Simulation summary

- ordered Si0.5Ge0.5 [P21/m, monoclinic]: B3LYP computed direct gap Eg,dir 1.943 eV
- La2O3 [P-3m1, trigonal], under biaxial strain of +2.4% in the (10-10) plane, other dimensions fixed: HSE06@PBE computed direct gap Eg,dir 5.840 eV [measured: La2O3 (C-form, Ia-3): optical gap = 5.6 eV (film, onset of strong absorption, UV absorption edge)]
- ordered InTe0.5Se0.5, two-dimensional (2D) nanosheet, uniaxial strain εyy = +1%, y in-plane and ⊥ shortest lattice vector: DFT-LDA computed direct gap Eg,dir 1.070 eV
- Sn6S5Se [Amm2, orthorhombic]: rev-vdW-DF2 computed direct gap Eg,dir 0.182 eV
- AlGa2N3 [P3m1, trigonal], under biaxial strain of -0.8% in the (10-10) plane: DFT (PBEsol) computed direct gap Eg,dir 2.389 eV [measured: AlGa2N3 (alloy, P63mc): band gap = 4.09 eV (film, photoluminescence peak)]
- Hg2P3Cl [C2/c]: rSCAN computed direct gap Eg,dir 1.866 eV
- Nb2O5 [Cmmm], -0.8% uniaxial strain along [100]: r2SCAN meta-GGA computed direct gap Eg,dir 2.513 eV [measured: unstrained Nb2O5 (orthorhombic T-phase, Pbam): band gap = 3.42 eV (powder, UV-vis spectroscopy)]
- In3AlSb4 [Pmm2], -0.75% biaxial strain in the (100) plane: PBE0 computed direct gap Eg,dir 1.490 eV
- ordered Hf0.4Zr0.6O2 [R-3m, rhombohedral], under biaxial strain of +3% in the (11-20) plane: DFT (PBE) computed direct gap Eg,dir 3.410 eV
- Al3GaSb4 [P-43m]: PBEsol0 computed direct gap Eg,dir 2.086 eV
- ordered SnS1.5Se0.5 [P21/m, monoclinic], under biaxial strain of -2.25% in the (001) plane, other dimensions fixed: PBE0@PBE computed direct gap Eg,dir 2.235 eV
- CdTe, uniaxial strain ∥ [111]: +1%: HSE06 hybrid DFT computed direct gap Eg,dir 1.366 eV [measured: unstrained CdTe (zincblende, F-43m): band gap = 1.4 eV]
- AlBiO3 [R3m, rhombohedral], at 5 gigapascals: GLLB-SC computed direct gap Eg,dir 4.901 eV
- CsPbCl3 [Pm-3m], on the lattice of CsPbBr3: DFT (PBE) computed direct gap Eg,dir 2.530 eV
- TiGeO4 [P-4m2, tetragonal], at 2 gigapascals: PW91 computed direct gap Eg,dir 1.965 eV
- In3YO6 [R3, rhombohedral]: DFT (PBE) computed direct gap Eg,dir 1.979 eV
- ordered AlP0.5As0.5 [R3m, rhombohedral], under biaxial strain of +0.5% in the (0001) plane: HSE06@PBE computed direct gap Eg,dir 2.946 eV
- 2H-CuAlO2 [P63/mmc], +2.4% biaxial strain in the (0001) plane, other dimensions held: PBE0 computed direct gap Eg,dir 5.111 eV
- Zn3PbMgS5 [R3m, rhombohedral]: PW91 computed direct gap Eg,dir 1.393 eV
- RbHgF3 [Pm-3m]: DFT (PBE) computed direct gap Eg,dir 2.646 eV
- rhombohedral Al4C3, under biaxial strain of +1.5% in the (0001) plane: r2SCAN meta-GGA computed direct gap Eg,dir 2.344 eV
- ordered Na0.5Li0.5BaAs [P-62m, hexagonal]: HSE06@PBE computed direct gap Eg,dir 1.395 eV
- YLaO3 [P-3m1, trigonal], under biaxial strain of +3.6% in the (0001) plane, other dimensions fixed: HSE06@PBE computed direct gap Eg,dir 5.745 eV
- ordered PbS0.5Se0.5 [P3m1, trigonal], same cell size and shape as Hg2SSe: PBEsol+SOC computed direct gap Eg,dir 0.846 eV [measured: unstrained PbS0.5Se0.5 (alloy, Fm-3m): band gap = 0.33 eV (300 K)]